Compound & Symmetry & System & Theory & Remark & Highest Γ-point phonon frequency [cm⁻¹] & expt. \\
\hline
L12 PdFe3 & Pm-3m & - & r2SCAN+rVV10 & without LO-TO splitting & 286 & - \\
marcasite-type RuSb2 & Pnnm & -2.4% biaxial strain in the (001) plane & DFT-PBE & without LO-TO splitting & 260 & - \\
CsICl2 & R-3m & +4.5% shear strain between [0001] and [1-100] & DFT (r2SCAN) & without LO-TO splitting & 261 & - \\
Ga2AlAs3 & Imm2 & -1.6% uniaxial strain along [010] & PET-OMat-S (machine-learned potential) & without LO-TO splitting & 351 & - \\
RuCoAl2 & P4mm & - & MACE-MPA-0 (machine-learned potential) & without LO-TO splitting & 354 & - \\
Hf2ZrNbO8 & Pmm2 & - & MACE-MPA-0 (machine-learned potential) & without LO-TO splitting & 672 & - \\
CoAg2Cu & P-6m2 & - & EAM (force field) & without LO-TO splitting & 229 & - \\
Pd5IrGeSi2 & Amm2 & - & PET-OMat-S (machine-learned potential) & without LO-TO splitting & 390 & - \\
MgO & P42/mnm & - & rigid-ion Morse (force field) & without LO-TO splitting & 679 & MgO (rocksalt, Fm-3m): highest zone-centre phonon = 396.5 cm⁻¹ (single crystal, 295 K, infrared reflectance) \\
ordered Nb0.5Ta0.5C & R3m & - & PET-OMAD-S (machine-learned potential) & without LO-TO splitting & 654 & - \\
CuAu-ordered GaAs0.5P0.5 & P-4m2 & - & DFT-PBE & without LO-TO splitting & 331 & - \\
fluorite-type nickel disilicide & - & [001] axis strained uniaxially by +3% & DFT (LDA) & without LO-TO splitting & 346 & - \\
ordered Mg0.25Cd0.25Zn0.5Te & Pm & - & PET-OMAD-S+D3(BJ) (machine-learned potential) & without LO-TO splitting & 282 & - \\
ordered ZnS0.5Te0.5 & P3m1 & -1.5% (11-20) biaxial strain & PET-OMat-S (machine-learned potential) & without LO-TO splitting & 286 & - \\
IrSn2 & Fm-3m & at 1 GPa & DFT-PBEsol & without LO-TO splitting & 155 & - \\
ordered In0.5Ga0.5As0.5Sb0.5 & Pmm2 & +2.4% (001) biaxial strain, out-of-plane dimension fixed & DFT-PBE & without LO-TO splitting & 202 & - \\
lonsdaleite (C) & P63/mmc & -1% biaxial strain in the (0001) plane & DFT-PBEsol & without LO-TO splitting & 1351 & unstrained C (diamond, Fd-3m): highest zone-centre phonon = 1332 cm⁻¹ (single crystal, T2g, Raman) \\
rock-salt scandium nitride & - & -3% (001) biaxial strain & PET-OMat-S (machine-learned potential) & without LO-TO splitting & 371 & ScN (Fm-3m): highest zone-centre phonon = 340.7 cm⁻¹ (film, spectroscopic ellipsometry) \\
L10 PdMn & P4/mmm & - & CHGNet 0.3.0 (machine-learned potential) & not the ground state; doubtful: it relaxed to a cell whose proportions differ from the given one's by over 8%; without LO-TO splitting & 136 & - \\
GaAl2As3 & Imm2 & - & DFT (LDA) & without LO-TO splitting & 365 & - \\
LiCu4BiO4 & C2 & - & DFT-PBEsol & without LO-TO splitting & 609 & - \\
t-tellurium & - & -1.6% (0001) biaxial strain & PBE+D3 & without LO-TO splitting & 115 & unstrained Te (hexagonal (trigonal) tellurium, P3121): highest zone-centre phonon = 141.1 cm⁻¹ (Raman) \\
PbGe3 & P3m1 & - & DFT (LDA) & without LO-TO splitting & 267 & - \\
FeSe & - & sheet, -1% biaxial strain in its plane & PET-OMAD-S (machine-learned potential) & without LO-TO splitting & 351 & - \\